Simulation summary

| Compound | Symmetry | System | Method | Remark | Result | experiment |
|---|---|---|---|---|---|---|
| Sc2CuC2 | C2/m | - | HSE06 hybrid DFT | - | computed band gap 0.00 eV | - |
| NbFe2 | Fd-3m | - | r2SCAN meta-GGA | - | mass density 8.319 g cm⁻³; average distance from each atom to its closest neighbor 2.575 Å; lattice constant a 6.888 Å; Fe-site bond length averaged over the 6 nearest neighbours 2.435 Å | - |
| SnGe4Si7 | Cm | -2% biaxial strain in the (010) plane | PET-OMat-S (machine-learned potential) | - | V/N 21.9 A^3/atom | - |
| Ni8N | Fm-3m | spins ferromagnetic | HSE06 hybrid DFT | - | computed band gap 0.00 eV | - |
| Sr2SI2 | R-3m | - | DFT-LDA | - | bulk modulus K 26 GPa | - |
| ScGaWO6 | P-31c | - | r2SCAN meta-GGA | - | mass density 6.496 g cm⁻³; average distance from each atom to its closest neighbor 1.958 Å; lattice constant a 5.038 Å; cell length c 9.174 Å; Sc-site bond length averaged over the 6 nearest neighbours 2.147 Å | - |
| delafossite AgAlO2 | R-3m | +1.5% uniaxial strain along [11-20], other dimensions held | HLE16 | - | median ħω of optical transitions 6.635 eV | - |
| Ag4Au5Pd | P2/m | - | r2SCAN+rVV10 | - | V/N 16.8 A^3/atom | - |
| Hf3ScP2 | P-4m2 | - | PET-OMat-S (machine-learned potential) | without LO-TO splitting | highest phonon wavenumber at q = 0 (without LO–TO splitting) 335 cm⁻¹ | - |
| WPtSe4 | C2/m | - | r2SCAN+rVV10 | - | D(E) averaged from about 0.2 eV below to about 0.2 eV above EF 0.454 states/eV per atom | - |
| C14H18Cu2Cl4N2 | C2/m | - | HSE06+D3 | - | V/N 11.2 A^3/atom | - |
| Cs2In3I2Br3 | C2/m | - | SevenNet-0 (machine-learned potential) | doubtful: it relaxed to a cell whose proportions differ from the given one's by over 8% | bulk modulus K 8 GPa | - |
| Al3PO7 | R3m | - | evGW@r2SCAN | - | computed band gap 9.26 eV | - |
| TlSe-type InGaSe2 | I4/mcm | +1.6% uniaxial strain along [110] | r2SCAN meta-GGA | - | V/N 26.3 A^3/atom | - |
| monoclinic aluminium niobate | C2/m | +1.5% uniaxial strain along [010], other dimensions held | WC | - | electron effective mass m* 1.26 m_0 | - |
| Zr3Nb3N4O6 | Amm2 | - | PBEsol+DMFT | - | highest long-lived on-site d-electron moment in the paramagnetic (PM) phase 0.344 μ_B; max. d-shell μ_inst 1.502 μ_B; quasiparticle mass enhancement 1/Z 1.236 | - |
| Sr3MgFe2O9 | P-3m1 | - | SOGGA11 | - | direction-averaged hole mass mh (harmonic mean) 1.341 m_0; largest single-site spin moment (m_max) 2.169 μ_B | - |
| Ir3Pt4Cu | P4/mmm | - | HSE06 hybrid DFT | - | V/N 14.3 A^3/atom | - |
| Hf2ZrSnS8 | P1 | at 1 GPa | rev-vdW-DF2 | - | V/N 21.8 A^3/atom | - |
| AgCu2O4 | Imma | -1.5% biaxial strain in the (010) plane | DFT (PBEsol) | - | reflectance at 589 nm 40.18 %; index of refraction at 589 nm 2.640; optical constant k at λ = 589 nm 2.099; index of refraction at 193 nm 1.563; optical constant k at λ = 193 nm 1.389 | - |
| C6H14N2 | P21/c | +0.75% biaxial strain in the (001) plane | HSE06+D3 | - | computed band gap 5.79 eV | - |
| Cr3Fe3Ge2 | R32 | - | MS-B86bl | doubtful | V/N 11.8 A^3/atom | - |
| β-tin(II) selenide | - | - | GW (G0W0@PBEsol) | doubtful | computed minimum vertical band gap 0.524 eV | SnSe (orthorhombic layered, Pnma): smallest direct gap 1.06 eV (single crystal, 300 K, spectroscopic ellipsometry) |
| Cd7BeS6Se2 | P3m1 | +1% biaxial strain in the (11-20) plane | HSE06 hybrid DFT | - | V/N 25.2 A^3/atom | - |
| Al4BAs5 | I-4m2 | on the lattice of Al4BP5 | r2SCAN meta-GGA | - | direction-averaged hole mass mh (harmonic mean) 0.292 m_0 | - |
| Ga4Al4Se7S | P3m1 | - | HSE06+D3 | - | computed minimum vertical band gap 2.063 eV | - |
| Cu2VTe3Se | Cm | - | r2SCAN meta-GGA | - | D(E) averaged from about 0.2 eV below to about 0.2 eV above EF 0.606 states/eV per atom | - |
| Ta3ReS6Se2 | Imm2 | +3% biaxial strain in the (010) plane, other dimensions held | HSE06+D3(BJ) | - | D(E) averaged from about 0.4 eV below to about 0.4 eV above EF 0.304 states/eV per atom | - |
| ZnMn2CrO6 | R3 | +1.5% biaxial strain in the (0001) plane | PBEsol+DMFT | - | highest long-lived on-site d-electron moment in the paramagnetic (PM) phase 3.781 μ_B; max. d-shell μ_inst 3.886 μ_B | - |
| vanadium(IV) oxychloride | C2/m | - | rev-vdW-DF2 | doubtful: it relaxed to a cell whose proportions differ from the given one's by over 8% | net magnetic moment μ 0.25 μB per atom | - |
| La3LuNi4Sn2 | Amm2 | - | SOGGA | doubtful: it includes the strain energy of another functional's geometry | formation energy -0.55 eV per atom | - |
| KNa2YCl6 | R3 | - | MVS | doubtful | electron effective mass m* 6.52 m_0 | - |